First-principles data

Task: estimate the DFT-PBEsol result for monoclinic ordered Hf0.5Ti0.5O2 [No. 7] (-0.8% biaxial strain in the (001) plane) (remark: without LO-TO splitting).
Answer: maximum zone-center phonon frequency (no LO-TO splitting) 781 cm⁻¹

Q: What does rVV10 give for NbWTe4 [P-6m2] (remark: without LO-TO splitting)?
A: The maximum zone-center phonon frequency (no LO-TO splitting) is 244 cm⁻¹.

Q: What does SevenNet-l3i5 (machine-learned potential) give for B2 TiNi [Pm-3m] (remark: without LO-TO splitting)?
A: The maximum zone-center phonon frequency (no LO-TO splitting) is 190 cm⁻¹.

Measurements on unstrained SnO2 (rutile, P42/mnm) find a highest zone-centre phonon of 779.2 cm⁻¹ (powder, Raman).
Task: estimate the rigid-ion Morse (force field) result for cassiterite (stannic oxide) (+2% biaxial strain in the (001) plane) (remark: without LO-TO splitting).
Answer: maximum zone-center phonon frequency (no LO-TO splitting) 812 cm⁻¹

Q: What does PET-OMAD-S (machine-learned potential) give for trigonal In2Ga3ScN6 [No. 156] (remark: without LO-TO splitting)?
A: The maximum zone-center phonon frequency (no LO-TO splitting) is 682 cm⁻¹.

Q: What does PET-MAD-S 1.6 (machine-learned potential) give for tetragonal Ag2HBr [No. 129] (remark: doubtful: it relaxed to a cell whose proportions differ from the given one's by over 8%; without LO-TO splitting)?
A: The maximum zone-center phonon frequency (no LO-TO splitting) is 1641 cm⁻¹.

In the lab, unstrained Si (4-layer polytype, P63/mmc) shows a highest zone-centre phonon of 516 cm⁻¹ (powder, Raman at room temperature).
Task: estimate the DFT-PBEsol result for hexagonal diamond Si [P63/mmc] (+2.4% uniaxial strain along [0001], other dimensions held) (remark: without LO-TO splitting).
Answer: maximum zone-center phonon frequency (no LO-TO splitting) 496 cm⁻¹

Q: What does RPBE give for trigonal Cu2ScGaO4 [No. 164] (remark: without LO-TO splitting)?
A: The maximum zone-center phonon frequency (no LO-TO splitting) is 681 cm⁻¹.

Q: What does PET-MAD-S 1.6 (machine-learned potential) give for hexagonal ordered NiS0.5Se0.5 [No. 187] (remark: without LO-TO splitting)?
A: The maximum zone-center phonon frequency (no LO-TO splitting) is 249 cm⁻¹.

As measured, unstrained CuCl (F-43m) has a highest zone-centre phonon of 166 cm⁻¹ (4.2 K, inelastic neutron scattering).
Q: What does GFN1-xTB (tight binding) give for wurtzite CuCl [P63mc] (-1% biaxial strain in the (0001) plane) (remark: without LO-TO splitting)?
A: The maximum zone-center phonon frequency (no LO-TO splitting) is 258 cm⁻¹.

Task: estimate the PET-OMAD-S (machine-learned potential) result for tetragonal Cs2GeBrI5 [No. 107] (on the lattice of Cs2SnBrI5) (remark: without LO-TO splitting).
Answer: maximum zone-center phonon frequency (no LO-TO splitting) 182 cm⁻¹

Task: estimate the DFT (LDA) result for monoclinic RuFeS4 [No. 10] (remark: without LO-TO splitting).
Answer: maximum zone-center phonon frequency (no LO-TO splitting) 492 cm⁻¹

Task: estimate the SevenNet-l3i5 (machine-learned potential) result for trigonal Au2CuIn [No. 156] (remark: without LO-TO splitting).
Answer: maximum zone-center phonon frequency (no LO-TO splitting) 191 cm⁻¹

Q: What does DFT-PBEsol give for orthorhombic Pb3S2Se [No. 71] (+1.5% uniaxial strain along [100], other dimensions held) (remark: without LO-TO splitting)?
A: The maximum zone-center phonon frequency (no LO-TO splitting) is 195 cm⁻¹.

Task: estimate the DFT (LDA) result for tetragonal ordered Mg0.5Zn0.5O [No. 115] (remark: without LO-TO splitting).
Answer: maximum zone-center phonon frequency (no LO-TO splitting) 560 cm⁻¹

Q: What does DFT-PBEsol give for rhombohedral ordered Ge0.75Si0.25 [No. 160] (-2.25% biaxial strain in the (0001) plane, other dimensions held) (remark: without LO-TO splitting)?
A: The maximum zone-center phonon frequency (no LO-TO splitting) is 414 cm⁻¹.